Simulation summary

DFT-LDA run on TiMoSi4C6 in Pmm2 finished: formation energy = 0.0 eV per atom
WC run on NaCsTe in F-43m (remark: doubtful: it includes the strain energy of another functional's geometry) finished: formation energy = -0.8 eV per atom
r2SCAN meta-GGA run on ordered Mg0.2Cd0.8Te in I-4m2 finished: formation energy = -0.7 eV per atom
PBEsol+D3(BJ) run on NaAuS2 in P4/mbm finished: formation energy = -0.5 eV per atom
r2SCAN meta-GGA run on ordered Hg0.5Cd0.5Se0.25Te0.75 in Amm2 finished: formation energy = -0.4 eV per atom
rMS-RPBEl run on Rb2NaZnF6 in Fm-3m finished: formation energy = -2.2 eV per atom
r2SCAN meta-GGA run on SnSb2O6 in C2/c finished: formation energy = -1.4 eV per atom
DFT (PBEsol) run on 2H-GaSb finished: formation energy = -0.1 eV per atom; vs experiment: GaSb (F-43m): formation enthalpy -41.9 kJ/mol